Computed values

formula, symmetry, system, theory, average volume per atom [Å³ per atom], experimental value
rock-salt CsCl, -, -, DFT (PBEsol), 41.4, volume = 43.24 Å³/atom (diffraction)
hcp Nb, -, -, AM05, 17.9, Nb (Im-3m): volume = 18.07 Å³/atom (diffraction)
Hf5TaN6, Amm2, biaxially strained by -1.6% in the (001) plane, SevenNet-0 (machine-learned potential), 11.4, -
MgZn2O3, Cmc21, -3% [010] uniaxial strain, DFT (PBEsol), 11.8, -
SnHf2MoS8, P3m1, at a pressure of 8 GPa, DFT-LDA, 17.5, -
LaRu3Si2, P6/mmm, -, DFT (PBEsol), 16.3, LaRu3Si2 (P63/m): volume = 16.55 Å³/atom (diffraction)
WSb2, Pnnm, -, DFT (PBEsol), 22.4, -
SnSi3O8, P2/m, biaxially strained by -0.8% in the (001) plane, rigid-ion Morse (force field), 9.1, -
TaSnS4, P-6m2, -, r2SCAN+rVV10, 21.1, -
wurtzite ZnS, P63mc, started as wurtzite, DFT (PBE), 20.2, volume = 19.81 Å³/atom (diffraction)
ZrSnO4, P-4m2, -, DFT (PBE), 11.8, -
SnSi3, P-3m1, -0.5% biaxial strain in the (10-10) plane, DFT (PBEsol), 23.1, -
Pb2FeNbO6, P4/mmm, -, SevenNet-l3i5 (machine-learned potential), 13.3, -
YAlTaNbO8, P2, -, MACE-MPA-0 (machine-learned potential), 11.9, -
MoCu5, R-3c, -, MACE-MPA-0 (machine-learned potential), 12.7, -
NaInW2O8, I-4, -, DFT (PBE), 12.5, NaInW2O8 (P2/c): volume = 12.27 Å³/atom (diffraction)